{"formula": "Ba2Au4GaGe3", "sg": "P-4m2", "case": "neutral H interstitial, 30-atom cell, from the pure elements", "xc": "PET-OMat-S (machine-learned potential)", "formation energy [eV]": 0.22}
{"formula": "rhombohedral Ba3Au", "sg": "R-3m", "xc": "PET-OMAD-S (machine-learned potential)", "formation energy [eV per atom]": -0.30}
{"formula": "orthorhombic Co5CuAl6", "sg": "Cmmm", "case": "(010) face, 12.1-Å-thick slab", "xc": "PBEsol", "mean distance to the nearest neighbour [Å]": 2.420, "distance between the film's outermost nuclei [Å]": 10.43, "shortest distance between two atoms [Å]": 2.348}
{"formula": "monoclinic Ag4Zn", "sg": "C2/m", "case": "gold incorporated on the silver sublattice (Au_Ag) (next to 8 Ag and 4 Zn), 1 out of 28", "xc": "PET-MAD-S 1.6 (machine-learned potential)", "substitution energy [eV]": -0.31}
{"formula": "Y2Sc5InN8", "sg": "C2/m", "case": "neutral N vacancy (next to 3 Sc and 3 Y), 32-atom cell", "xc": "HSE06", "computed widest gap near the Fermi level [eV]": 1.057, "computed gap between filled and empty levels [eV]": 0.000}
{"formula": "hexagonal Hf2Co12P7", "sg": "P-6", "xc": "r2SCAN", "density of states within about 0.4 eV of the Fermi level [states/eV per atom]": 0.412, "spin polarisation near the Fermi level [%]": 14.42, "largest spin moment on one atom [μB]": 1.258}
{"formula": "tetragonal Zr3TiRh4", "sg": "P4/mmm", "case": "tantalum incorporated on the zirconium sublattice (Ta_Zr) (12-fold site), 1 out of 12", "xc": "PBEsol", "density of states within about 0.4 eV of the Fermi level [states/eV per atom]": 0.941}
{"formula": "monoclinic Al3GaP2Sb2", "sg": "Pm", "xc": "HSE06", "computed band gap [eV]": 0.78}
{"formula": "Zn3WN4", "sg": "Pmn21", "case": "V substituting for W, 1 in 4", "xc": "PBEsol", "computed widest gap near the Fermi level [eV]": 2.404, "computed gap between filled and empty levels [eV]": 0.000, "lab value": "undoped Zn3WN4 (Pmn21): band gap 4.0 eV (powder, diffuse reflectance)"}
{"formula": "hexagonal Sc3PtGa2Al3", "sg": "P-62m", "case": "zirconium incorporated on the scandium sublattice (Zr_Sc), 1 out of 9", "xc": "PBEsol", "density of states within about 0.4 eV of the Fermi level [states/eV per atom]": 0.316}
{"formula": "monoclinic Ag4AlIn3Se8", "sg": "C2", "xc": "PET-OMat-S (machine-learned potential)", "volume [Å³ per atom]": 28.0}
{"formula": "orthorhombic RuCo4Ni3", "sg": "Pmm2", "case": "(110) face, 10.1-Å-thick slab", "xc": "r2SCAN", "remark": "doubtful", "work function [eV]": 4.94}